DFT results

DFT (LDA) predicts that monoclinic C2GeSi2Sn (Cm) (under biaxial strain of -0.75% in the (100) plane) has a density of electronic states g(E) within roughly 0.2 eV on either side of the Fermi level of 0.099 states/eV per atom, an energy relative to the unstrained structure of 1.560 meV per atom and a direction-averaged in-plane stress σ_ip (positive for tension) of -2.300 GPa. DFT (PBEsol) gives calcite-type BO3Sc a directional harmonic mean hole mass ⟨1/m_h*⟩⁻¹ of 1.621 mₑ. PET-OMat-S (machine-learned potential) gives tetragonal Ba2Bi3PPd4 (P4mm) (remark: without LO-TO splitting) a highest-frequency Γ mode without LO–TO splitting of 257 1/cm. PBE+D3(BJ) gives L1₀-ordered AgAu (under uniaxial strain of -3% in the [100] direction) a calculated E_g of 0.00 eV. SCAN gives AlB2-type B2V a cell volume per atom of 7.7 Å^3/atom. In experiments on it, the volume is 7.93 Å³/atom (295 K, diffraction). DFT (PBE) gives monoclinic AlZn (Cm) a unit cell dimension a of 9.376 Å, a b of 2.833 Å, a unit-cell parameter c of 7.940 Å, a density of 4.816 g/cm^3, a mean nearest-neighbour distance of 2.805 Å and a conventional unit cell angle β of 115.1 deg. DFT (PBEsol) gives orthorhombic In3PSb2 (Imm2) a unit cell dimension a of 4.458 Å, a b of 13.38 Å, a unit-cell parameter c of 6.290 Å, a density of 5.478 g/cm^3, a mean nearest-neighbour distance of 2.643 Å and a minimum first-shell distance around Sb of 2.798 Å. DFT (PBEsol) gives orthorhombic Li2NiO2 (remark: without LO-TO splitting) a highest-frequency Γ mode without LO–TO splitting of 617 1/cm. DFT (PBEsol) predicts that tetragonal IPPd8 (P-4) (under uniaxial strain of +2% in the [110] direction) has a density of electronic states g(E) within roughly 0.2 eV on either side of the Fermi level of 0.486 states/eV per atom. r2SCAN+rVV10 gives rock-salt CsF (at p = 2 GPa) a cell volume per atom of 24.9 Å^3/atom. In experiments on CsF (Fm-3m) at ambient pressure, the volume is 27.11 Å³/atom (diffraction). DFT (PBEsol) predicts that trigonal ordered Mg0.5Zn0.5O (P3m1) (under biaxial strain of -1% in the (10-10) plane) has a calculated E_g of 2.29 eV. As measured, Mg0.5Zn0.5O (alloy) has a band gap of 4.5 eV (film, metastable solid solution). DFT (LDA) predicts that tetragonal CdO2Sn (P4/nmm) has a calculated E_g of 0.92 eV. DFT (r2SCAN) gives monoclinic HfTi2 (C2/m) (under uniaxial strain of -2.4% in the [001] direction) a calculated E_g of 0.00 eV. PBE+U gives trigonal CrF6PbTl (P-31c) a largest local magnetic moment (spin contribution) of 2.920 μB. DFT (PBE) gives defect chalcopyrite Ga2HgSe4 a CBM effective mass of 0.11 mₑ. DFT (PBE) gives tetragonal Au2CdSe4Si (I-4) (remark: doubtful: it includes the strain energy of another functional's geometry) an E_form of -0.22 eV/atom. DFT (PBEsol) predicts that Fe (Fm-3m) (remark: doubtful) has an elastic modulus C44 of 271.5 GPa, a VRH Poisson's ratio of 0.247, an aggregate compressional wave velocity V_P of 7.867 km/s, a speed of sound (shear waves, polycrystal) of 4.559 km/s and an elastic Debye temperature θ_D of 699.0 K. In experiments on Fe (Im-3m), the longitudinal speed of sound is 5.952 km/s, the transverse speed of sound is 3.25 km/s and the Debye temperature is 470 K (compiled low-temperature limit). In experiments on Fe (α, Im-3m), the Poisson's ratio is 0.28 (293 K). r2SCAN+rVV10 predicts that tetragonal S2SnZn (P4/nmm) (at p = 2 GPa) has a density of electronic states g(E) within roughly 0.2 eV on either side of the Fermi level of 0.163 states/eV per atom. mBJ predicts that Pb2ZrTiO6 (I4/m) has a calculated minimum direct band gap of 2.913 eV. DFT (PBEsol) predicts that In3GaP4 (Amm2) (+1.5% biaxial strain in the (001) plane) has a directional harmonic mean hole mass ⟨1/m_h*⟩⁻¹ of 0.146 mₑ, an energy relative to the unstrained structure of 3.117 meV per atom and a direction-averaged in-plane stress σ_ip (positive for tension) of 1.395 GPa. optB88-vdW predicts that rhombohedral Cl2Li5N (R-3m) (under uniaxial strain of +0.75% in the [1-100] direction) has a cell volume per atom of 14.0 Å^3/atom. DFT (r2SCAN) predicts that hexagonal AuLi2P (P63/mmc) (under biaxial strain of +2.4% in the (0001) plane) has a cell volume per atom of 15.9 Å^3/atom. DFT (r2SCAN) predicts that Hf6CN3 (Pm) (+0.75% biaxial strain in the (100) plane) (remark: doubtful) has an energy relative to the unstrained structure of 2.342 meV per atom. PBE+U gives monoclinic Cr2Na3O6Sb (C2/m) an E_form of -1.99 eV/atom. DFT (LDA) gives cubic AgAuInPd (F-43m) (under biaxial strain of -1.5% in the (111) plane) a cell volume per atom of 16.3 Å^3/atom. DFT (r2SCAN) predicts that GeSiN2O (Cc) has a CBM effective mass of 0.42 mₑ. GFN1-xTB (tight binding) gives rhombohedral ordered Sn0.125Ge0.875 (R3m) ((0001) in-plane biaxial strain of +3%, no out-of-plane cell relaxation) a density of electronic states g(E) within roughly 0.2 eV on either side of the Fermi level of 0.049 states/eV per atom, an energy relative to the unstrained structure of 19.30 meV per atom and a direction-averaged in-plane stress σ_ip (positive for tension) of 3.755 GPa. DFT (PBEsol) gives rhombohedral ordered Sc0.75In0.25N (R-3m) (under uniaxial strain of -1.5% in the [0001] direction) a mean transverse strain ε_trans of 0.306 %. DFT (PBE) predicts that cubic BaO3Ti (Pm-3m) (in the unit cell of BaZrO3) (remark: doubtful) has a CBM effective mass of 0.69 mₑ. In experiments on unstrained BaO3Ti (phase not stated), the electron mass is 10 m_e (smallest effective mass, slightly oxygen-deficient). DFT (PBEsol) predicts that monoclinic GaInPSb (Pm) has an E_form of -0.13 eV/atom. DFT (PBEsol) gives rhombohedral AlInO3 (R3m) (under biaxial strain of -3% in the (11-20) plane) (remark: doubtful) a distance from Al to its farthest first-shell neighbor of 1.888 Å. DFT (PBE) gives ScCoB4 (Pbam) a largest local magnetic moment (spin contribution) of 0.000 μB.